DFT results

Calculations on ScAlTe3 (No. 36) with r2SCAN+rVV10 yield an electron band mass of 0.58 m0.
Calculations on Pd6CoAl2 (No. 69) with WC yield a magnetic moment per atom of 0.25 μB/atom.
With DFT (PBEsol), we obtain for CrCo2Ge (No. 123) (+0.8% biaxial strain in the (110) plane) a lattice parameter along the a axis of 3.924 Å, a c-axis length of 2.995 Å, a theoretical density of 8.733 g/cm3, a mean NN distance of 2.468 Å, a minimum distance from Co to its nearest neighbors of 2.468 Å and a largest Co–ligand distance in the first coordination shell of 2.995 Å.
With rSCAN, we obtain for MgCu5S5Se (No. 156) a computed band gap of 0.00 eV.
Calculations on V5Ru2Fe (No. 139) (+1% uniaxial strain along [001]) with MACE-MPA-0 (machine-learned potential) yield a mean atomic volume of 13.1 Å³/atom.
With r2SCAN+rVV10, we obtain for SrSn2Te3 (No. 164) a heat of formation of -0.82 eV per atom.
Calculations on L12 LaPd3 (Pm-3m) with DFT (PBEsol) yield a theoretical density of 10.64 g/cm3, a mean NN distance of 2.935 Å, a lattice parameter along the a axis of 4.151 Å and an average La-site bond length (12 nearest neighbors) of 2.935 Å. In experiments on it, a = 4.228 Å (diffraction).
Calculations on C12H16CdN2O8 (C2/m) (at 3 GPa) with r2SCAN+D3(BJ) yield a largest C–ligand distance in the first coordination shell of 1.486 Å and a relative volume variation of -11.05 %.
Calculations on Cu3AgHf2S4Se2 (No. 1) with PET-OMat-S (machine-learned potential) yield a softest optical mode frequency at q = 0 (negative if unstable) of 36.30 cm-1.
With optPBE-vdW, we obtain for ordered Mg0.5Cd0.5Zn2Rh4Ge (No. 139) a heat of formation of -0.44 eV per atom.
Calculations on Ba2MgSb2 (No. 164) with HSE12 (remark: doubtful: the k-points may have missed a band edge, or a crossing of bands) yield a computed smallest direct gap of 0.154 eV.
With MACE-MPA-0 (machine-learned potential), we obtain for MgSc2Rh (No. 123) a mean atomic volume of 20.0 Å³/atom.
With hybrid DFT (HSE06), we obtain for Ti2CrN3 (No. 139) (-0.75% biaxial strain in the (001) plane) a computed band gap of 0.00 eV.
With DFT (PBEsol), we obtain for niobium dioxide (No. 88) a mean atomic volume of 11.5 Å³/atom.
Calculations on Al3NbMo4 (No. 123) with DFT (PBEsol) yield a density of electronic states g(E) within roughly 0.2 eV on either side of the Fermi level of 0.627 states/eV per atom.
With r2SCAN+rVV10, we obtain for CaRuPtSi2 (I-4m2) a reflectivity at 589 nm of 52.37 %, an index of refraction at 589 nm of 2.864, an absorption index k at 589 nm of 3.020, an index of refraction at 193 nm of 1.874 and an absorption index k at 193 nm of 1.725.
Calculations on Ta2Ir (No. 139) (+2% uniaxial strain along [001], other dimensions held) with MS2 yield a computed band gap of 0.00 eV.
Calculations on V3WTi2C6 (C2/m) with SevenNet-0 (machine-learned potential) (remark: without LO-TO splitting) yield a highest-frequency Γ mode without LO–TO splitting of 687 cm-1.
With hybrid DFT (HSE06), we obtain for SrPbMgH6 (No. 156) a computed band gap of 2.22 eV.
With DFT (PBEsol), we obtain for CoAu4Cu3 (No. 156) a theoretical density of 14.93 g/cm3, a mean NN distance of 2.623 Å, a lattice parameter along the a axis of 2.775 Å, a c-axis length of 17.30 Å and an average Au-site bond length (12 nearest neighbors) of 2.765 Å.
With DFT (r2SCAN), we obtain for YAgAl (No. 44) a compression modulus of 81 GPa.
Calculations on PtAg3Au3In5 (No. 156) with AM05 (remark: doubtful: it includes the strain energy of another functional's geometry) yield a heat of formation of -0.04 eV per atom.
Calculations on CuGe2As3 (Cc) (at 2 GPa) with DFT (PBEsol) yield a mean atomic volume of 21.4 Å³/atom.
Calculations on Ti3C2Si MAX phase (+3% biaxial strain in the (10-10) plane) with DFT (r2SCAN) yield a c-axis length of 18.22 Å, a theoretical density of 4.312 g/cm3, a mean NN distance of 2.209 Å, a minimum distance from Ti to its nearest neighbors of 2.078 Å, a largest Ti–ligand distance in the first coordination shell of 2.231 Å and a relative change in the (10-10) interplanar spacing of -1.382 %. In experiments on unstrained Ti3C2Si (312 MAX phase, P63/mmc), a = 3.067, c = 17.671 Å. In experiments on unstrained Ti3C2Si (P63/mmc), the density is 4520 kg/m³.